With r2SCAN+rVV10, we obtain for Fm-3m KH(100) on Cmcm Ta3N5(001) a work of separation per unit area of 1.43 J/m2, a shortest film–substrate distance of 1.84 Å and an interface dipole potential step ΔV of -2.17 eV.

With r2SCAN+rVV10 with HSE06 band edges, we obtain for a cubic LiI(110)/hexagonal BaAgSb(11-20) heterostructure, fit 3 a VBO (film − the substrate) of -3.06 eV and a CBO (film − the substrate) of 1.55 eV.

With r2SCAN+rVV10, we obtain for hexagonal WS2(0001) deposited on hexagonal MoS2(0001) a work of separation per unit area of 0.368 J/m2, a shortest film–substrate distance of 3.56 Å and an interface dipole potential step ΔV of -0.0374 eV.

With r2SCAN+rVV10, we obtain for tetragonal SnO(001) deposited on hexagonal BeO(10-10) a work of separation per unit area of 0.281 J/m2, a shortest film–substrate distance of 3.13 Å and an interface dipole potential step ΔV of -0.206 eV.

Calculations on an orthorhombic SnS(100)/orthorhombic TlF(100) heterostructure with r2SCAN+rVV10 with HSE06 band edges yield a VBO (film − the substrate) of 1.52 eV and a CBO (film − the substrate) of -0.742 eV.

Calculations on a Ta(111) contact to 1L-HfSe2 with r2SCAN+rVV10 yield an unrelaxed work of adhesion of 1.87 J/m2, an out-of-plane spacing between the 2D layer and the electrode of 1.90 Å, a WF of the contact of 3.75 eV and a VL shift on addition of the two-dimensional layer of 1.09 eV.

Calculations on the Si/Ge0.125Si0.875 heterojunction on a (001) Si0.625Ge0.375 substrate with HSE06+SOC yield a CBO (second layer − the first layer) of 0.103 eV, a VBO (first layer − the second layer) of -0.0595 eV, a computed E_g(first layer) of 0.875 eV and a computed E_g(second layer) of 0.918 eV.

Calculations on cubic Al(111) deposited on rhombohedral Ga2O3(0001) with r2SCAN+rVV10 (remark: this method failed a lab check: work of separation) yield a work of separation per unit area of 1.86 J/m2.

With r2SCAN+rVV10, we obtain for cubic YB6(110) deposited on orthorhombic SrHfO3(001) a shortest film–substrate distance of 1.43 Å and an interface dipole potential step ΔV of 1.73 eV.

With r2SCAN meta-GGA, we obtain for tetragonal Ca2CdZnZr2Ti2O12 [P42, no. 77] an epitaxial strain on silicon (001) at the optimal symmetry-conserving lattice match of 0.5 %, an area of the smallest cell lattice-matched to silicon (001) to within 2% of 59 Å², an epitaxial strain on Si(001) (best simple symmetry-preserving lattice match) of 0.5 % and an ε_misfit on Si(001) (best simple lattice match) of 0.5 %.

Calculations on an orthorhombic NaMgF3(010)/tetragonal WO3(001) heterostructure with r2SCAN+rVV10 with HSE06 band edges yield a VBO (film − the substrate) of -0.751 eV and a CBO (film − the substrate) of 7.19 eV.

Calculations on orthorhombic DyScRu2Os2Si2C2 [Amm2, no. 38] with r2SCAN meta-GGA yield a compression modulus of 213 GPa.

Calculations on a vertical ZrSe2/W0.75Mo0.25Te2 heterostructure of monolayers with r2SCAN+rVV10 with HSE06 band edges (remark: unreliable, as it has next to no gap) yield a CBO (top layer − the bottom layer) of -1.16 eV.

Calculations on orthorhombic Y3Ge4(001) deposited on cubic AlP(110) with r2SCAN+rVV10 (remark: this method failed a lab check: work of separation) yield a work of separation per unit area of 1.77 J/m2.

With r2SCAN+rVV10, we obtain for orthorhombic YGe(010) deposited on rhombohedral CdCl2(0001) a shortest film–substrate distance of 2.66 Å and an interface dipole potential step ΔV of -1.63 eV.

With r2SCAN+rVV10, we obtain for cubic NiSi2(110) deposited on cubic AlP(110) a shortest film–substrate distance of 2.31 Å and an interface dipole potential step ΔV of 0.246 eV.

Calculations on Fm-3m Pt(111) on Fm-3m RbBr(100) with r2SCAN+rVV10 yield a shortest film–substrate distance of 2.71 Å and an interface dipole potential step ΔV of 2.18 eV.

Calculations on orthorhombic TiRu6Si5 [Cmmm, no. 65] with r2SCAN meta-GGA yield a density ρ of 8.71 g/cm³, an energy above the convex hull of competing phases of 19 meV atom⁻¹, an E_coh of 6.23 eV atom⁻¹ and a density of states at the Fermi level of 0.10 per eV per atom.

Calculations on tetragonal Ta2Ni(110)/trigonal CaSb2O6(11-20) with r2SCAN+rVV10 with HSE06 band edges (remark: this method failed a lab check: a barrier's change between two metals on one substrate) yield a Φ_Bn of 0.577 eV and a Φ_Bp of 4.23 eV.

Calculations on hexagonal WC(10-10) deposited on cubic GaSb(110), fit 2 with r2SCAN+rVV10 yield a shortest film–substrate distance of 2.00 Å and an interface dipole potential step ΔV of 1.52 eV.

Calculations on BeTe(001) covered by Cu with r2SCAN meta-GGA yield an interfacial energy γ of 1.20 J/m2.

With r2SCAN+rVV10 with HSE06 band edges, we obtain for F-43m InP(110) on Fd-3m Gd2Ti2O7(110) (remark: 4f levels left out) a VBO (film − the substrate) of 2.57 eV and a CBO (film − the substrate) of -0.541 eV.

With r2SCAN meta-GGA, we obtain for tetragonal CoB (cobalt monoboride) [I41/amd, no. 141] a mean atomic volume of 8 Å3/atom. Measurements on CoB (Pnma) find a volume of 7.86 Å³/atom (diffraction).

With r2SCAN+rVV10, we obtain for rhombohedral CdCl2(0001) deposited on rhombohedral NaBiO3(0001) a work of separation per unit area of 0.218 J/m2, a shortest film–substrate distance of 2.81 Å and an interface dipole potential step ΔV of 0.202 eV.

Calculations on cubic OsSi(110) deposited on monoclinic SrGa4O7(001) with r2SCAN+rVV10 yield a work of separation per unit area of 1.83 J/m2, a shortest film–substrate distance of 1.68 Å and an interface dipole potential step ΔV of 0.800 eV.

Calculations on orthorhombic Re20Zn3Al7 [Cmmm, no. 65] with r2SCAN meta-GGA (remark: with spin-orbit coupling) yield an energy above the convex hull of competing phases of 53 meV atom⁻¹.

Calculations on Fm-3m Mg2Si(111) on I4/mmm Ca4P2O(101) with r2SCAN+rVV10 yield a work of separation per unit area of 1.09 J/m2, a shortest film–substrate distance of 2.55 Å and an interface dipole potential step ΔV of 0.944 eV.

With r2SCAN meta-GGA, we obtain for hexagonal Hf6CoGeSb [P-6, no. 174] a mean atomic volume of 20 Å3/atom.

Calculations on cubic CsBr(110) deposited on orthorhombic SrN6(011) with r2SCAN+rVV10 yield a work of separation per unit area of 0.455 J/m2, a shortest film–substrate distance of 3.11 Å and an interface dipole potential step ΔV of -1.30 eV.

Calculations on Fm-3m Al(100) on P63mc GaN(10-10) with r2SCAN+rVV10 (remark: this method failed a lab check: work of separation) yield a work of separation per unit area of 2.08 J/m2.

With r2SCAN+rVV10, we obtain for tetragonal MgSb2O6(001) deposited on cubic Si(111) a work of separation per unit area of 3.55 J/m2, a shortest film–substrate distance of 1.67 Å and an interface dipole potential step ΔV of 0.289 eV.

Calculations on trigonal Ti6O(10-10) deposited on monoclinic ScNbO4(010) with r2SCAN+rVV10 (remark: this method failed a lab check: work of separation) yield a work of separation per unit area of 2.83 J/m2.